We ran DFT (PBEsol) on Ta2WC3 in C2/m, monoclinic and found that its lowest q = 0 optical phonon frequency ν_opt (minus sign if imaginary) is 68.26 cm⁻¹. We ran DFT (PBEsol) on cubic perovskite rubidium copper trifluoride and found that its electronic DOS in a window of about ±0.4 eV centered on the Fermi energy is 0.347 states/eV per atom, its polycrystalline shear modulus in the Voigt-Reuss-Hill approximation is 35.80 GPa, its E_VRH is 93.96 GPa, its C11 is 125.1 GPa, its C12 is 62.63 GPa and its C44 is 39.21 GPa. We ran DFT (PBEsol) on CsCl-type potassium iodide (+2.4% biaxial strain in the (110) plane) and found that its crystal density is 3.541 g/cm^3, its average nearest-neighbour interatomic distance is 3.645 angstrom, its minimum distance from I to its nearest neighbors is 3.645 angstrom, its first-shell I bond distance (max.) is 3.752 angstrom and its ε_zz (z normal to the (110) plane) is -2.018 %. Experiment gives unstrained KI (Fm-3m) a density of 3.13 g/cm³ (theoretical density). We ran SevenNet-l3i5 (machine-learned potential) on HfWSiPd in Pmmm, orthorhombic (at 5 GPa) (remark: doubtful: it relaxed to a cell whose proportions differ from the given one's by over 8%) and found that its average volume per atom is 15.6 Å³ per atom. When LiCuFBr in P3m1 is calculated with DFT (PBEsol), the lowest q = 0 optical phonon frequency ν_opt (minus sign if imaginary) is -75.25 cm⁻¹. When YSc2Ga3N6 in P3m1, trigonal is calculated with DFT (PBEsol), the CBM effective mass is 0.39 m0. We ran DFT (r2SCAN) on TaNb5As3P3 in Cm (+3.6% shear strain between [010] and [001]) and found that its average nearest-neighbour interatomic distance is 2.531 angstrom, its minimum distance from Nb to its nearest neighbors is 2.506 angstrom and its first-shell Nb bond distance (max.) is 2.679 angstrom. When PtCu2 in P-3m1 (on the lattice of PtNi2) is calculated with DFT (PBE), the electronic DOS in a window of about ±0.2 eV centered on the Fermi energy is 0.354 states/eV per atom and the average Fermi velocity is 8.309 10⁵ m/s. We ran PET-OMAD-S (machine-learned potential) on a sheet of WPCl (+1% biaxial strain in its plane) (remark: without LO-TO splitting) and found that its highest optical phonon frequency at Γ is 382 cm⁻¹. When Ca3Ag3PAs2 in P-6 (-2.4% biaxial strain in the (0001) plane) is calculated with DFT (PBEsol), the cell parameter a is 6.868 angstrom, the c is 4.295 angstrom, the crystal density is 5.912 g/cm^3, the average nearest-neighbour interatomic distance is 2.707 angstrom, the minimum distance from Ca to its nearest neighbors is 2.883 angstrom and the first-shell Ca bond distance (max.) is 3.594 angstrom. When ordered W0.75Mo0.25 in P2/m, monoclinic (+1.5% uniaxial strain along [100]) is calculated with DFT-LDA, the average volume per atom is 15.5 Å³ per atom. When C15 ZrZn2 is calculated with DFT (PBEsol), the lowest q = 0 optical phonon frequency ν_opt (minus sign if imaginary) is 104.0 cm⁻¹. We ran DFT (r2SCAN) on ZrW2MoN4 in P3m1, trigonal (+1% uniaxial strain along [11-20]) and found that its electronic DOS in a window of about ±0.2 eV centered on the Fermi energy is 0.356 states/eV per atom, its E_strained − E_unstrained is 1.468 meV per atom and its uniaxial stress σ (positive in tension) is 4.476 GPa. We ran DFT-LDA on MgSc2S4 in Fd-3m (started as Fd-3m) and found that its energy relative to the I41/amd phase is 0.150 meV per atom. When a sheet of WMoO6 is calculated with PW91 (remark: doubtful), the EA is 8.73 eV. We ran LAK on Sb in Pm-3m (at 1.5 GPa) and found that its electronic DOS in a window of about ±0.2 eV centered on the Fermi energy is 0.464 states/eV per atom and its average Fermi velocity is 16.07 10⁵ m/s. When CsPbBrCl2 perovskite in P4/mmm, tetragonal (+1.5% uniaxial strain along [001]) is calculated with LDA (VWN), the theoretical band gap is 1.45 eV. When unstrained CsPbBrCl2 (alloy, Pnma) is measured, the band gap is 2.88 eV. We ran DFT (PBEsol) on ordered Sn1.5Ge1.5N4 in R-3m, rhombohedral and found that its theoretical band gap is 0.51 eV. When ErPt5 in P6/mmm, hexagonal (-0.8% uniaxial strain along [11-20]) is calculated with DFT (PBEsol), the c is 4.398 angstrom, the crystal density is 17.91 g/cm^3, the average nearest-neighbour interatomic distance is 2.712 angstrom, the minimum distance from Er to its nearest neighbors is 3.035 angstrom, the first-shell Er bond distance (max.) is 3.439 angstrom and the mean lateral strain ε_lat is 0.229 %. We ran DFT (PBE) on Sm3Co4Sn2As2 in Immm, orthorhombic and found that its average volume per atom is 18.9 Å³ per atom. We ran DFT (PBE) on beta-Fe2PO5 in I41/amd (remark: doubtful: it includes the strain energy of another functional's geometry) and found that its ΔH_f is -1.67 eV/atom. When Mg2Co3O5 in I-4m2, tetragonal is calculated with TPSS, the theoretical band gap is 0.00 eV. When Ag3NaCl2Br2 in R-3m, rhombohedral (at 1 GPa) is calculated with DFT (PBE), the theoretical band gap is 1.26 eV. When BiSbO4 in Cmmm is calculated with DFT (PBE) (remark: without LO-TO splitting), the highest optical phonon frequency at Γ is 654 cm⁻¹. In experiments on BiSbO4 (C2/c), the highest zone-centre phonon is 783 cm⁻¹ (powder, Raman).